DFT results

Q: What does r2SCAN meta-GGA give for α-PbO2-type GeO2 in Pbcn?
A: The volume is 9.1 A^3/atom.
Experimentally, GeO2 (P42/mnm) has a volume of 9.23 Å³/atom (diffraction).

Task: estimate the r²SCAN+D4 result for 2Ha-tantalum(IV) selenide.
Answer: volume 22.6 A^3/atom
Experiment gives TaSe2 (P63/mmc) a volume of 21.58 Å³/atom (diffraction).

Q: What does r2SCAN meta-GGA give for CaTh31 in Pm-3m?
A: The volume is 32.3 A^3/atom.

Task: estimate the r²SCAN+U result for Ni7FeTa16O48 in No. 12.
Answer: volume 11.4 A^3/atom